Calculated properties

| Formula | Symmetry | Case | Theory | Remark | Result | measured |
|---|---|---|---|---|---|---|
| PtZn3 | C2/m | neutral Pt-on-Zn antisite (site 3 of 3), 32-atom cell, Pt-rich | BEEF-vdW | doubtful: it includes the strain energy of another functional's geometry | formation energy -0.93 eV | - |
| Cd₄ZnS₄Se | Imm2 | (010) surface plane, 4.1 Å film | vdW-DF-C09 | doubtful: it includes the strain energy of another functional's geometry | surface energy 0.54 J/m² | - |
| PbFe₂P₄O₁₄ | P1̄ | - | HSE06 | not the ground state | lattice constant a 4.843 Å; lattice constant b 7.119 Å; lattice constant c 7.943 Å | a = 4.785, b = 7.097, c = 7.851 Å (single crystal, 298 K, single-crystal X-ray diffraction, on the paper's own axes) |
| Ba₂Mg₄Sn₃Bi | P4̄m2 | neutral Bi antisite on the Ba site (Bi_Ba), 30-atom cell, from the pure elements | rev-vdW-DF2 | doubtful: it includes the strain energy of another functional's geometry | formation energy 3.01 eV | - |